Simulation summary

compound  symmetry  system  functional  remark  volume per atom [Å³/atom]  observed
CuPtAgAl  F-43m  -  LDA  -  14.0  -
Ni2Au  P-3m1  -  LDA  -  12.7  -
Pb4SSe2Te  F222  -1.5% biaxial strain in the (110) plane  r2SCAN  -  29.7  -
C5H4N2S2  P21/m  -  MACE-MPA-0+D3(BJ) (machine-learned potential)  -  12.7  -
Be3HgS4  P-43m  -  HSE06  -  16.9  -
Nb12MoW3  I4/mmm  -0.5% biaxial strain in the (001) plane  r2SCAN  -  17.2  -
CaSeF  C2/m  -  PBEsol  -  20.8  -
Fe7InAl4  P-3m1  -  MACE-MPA-0 (machine-learned potential)  -  13.0  -
Li2MgSiS4  I-4  -  HSE06  -  20.2  -
MnFe5Pd2  Pmmm  -1% biaxial strain in the (001) plane  r2SCAN  -  13.2  -
Nb7Co  Pm-3  -  mBEEF  -  16.9  -
C6H5N3OS  P21  at 4 GPa  PET-MAD-S 1.6+D3(BJ) (machine-learned potential)  -  8.6  C6H5N3OS (P21) at ambient pressure: volume = 10.86 Å³/atom (diffraction)
C2N2O6S2  C2/c  at 1.5 GPa  PET-OMat-S+D3(BJ) (machine-learned potential)  -  12.2  -
SrLa2Cu3Ag3  P-62m  +1.6% uniaxial strain along [11-20]  r2SCAN  -  23.3  -
WNi2Si2  I4/mmm  -  PBEsol  -  12.2  -
Ga4Al3P2As5  Imm2  -  GFN1-xTB (tight binding)  -  22.6  -
ilmenite-type ZnSnO3  R-3  -1% uniaxial strain along [0001]  r2SCAN  -  11.4  -
MnFeNi6  P4/mmm  -  MACE-MPA-0 (machine-learned potential)  -  11.3  -
Ta2RuAl3  P63/mmc  -  mBEEF  -  15.0  -
HfPtIn5  P4/mmm  -  PET-OMat-S (machine-learned potential)  -  22.7  -
C4N5O3  P-1  at 4.5 GPa  HSE06+D3(BJ)  -  10.1  -
In4STe5  C2/m  -  r2SCAN  doubtful: this method may have relaxed the cell to another structure than the given one  31.4  -
Au3Cu2  P-3m1  +3.6% uniaxial strain along [11-20]  MACE-MPA-0 (machine-learned potential)  -  17.1  -
HgZnO2  R-3m  -0.8% biaxial strain in the (10-10) plane  HSE06  doubtful: a label or description may not fit the structure that was computed  13.5  -
HfVSn2S8  P3m1  no spin  rVV10  -  22.0  -
V3Nb2Al  P4/mmm  -  r2SCAN  -  15.3  -
Hf3Co2Ni2Si5  Pmm2  -  r2SCAN  -  15.2  -
MgAg2ZrSe4  I-4  +2.4% biaxial strain in the (001) plane  PBEsol  -  26.8  -
CO2-III  Cmce  -  r2SCAN+D3(BJ)-ATM  -  14.0  CO2 (Pa-3): volume = 14.82 Å³/atom (150 K, diffraction)
CsRbOsO4  I-4  -  LDA  -  24.0  -
NbAg2  Immm  -  PBEsol  -  16.7  -
LaPt2Zn2  I4/mmm  -  MACE-MPA-0 (machine-learned potential)  -  19.8  -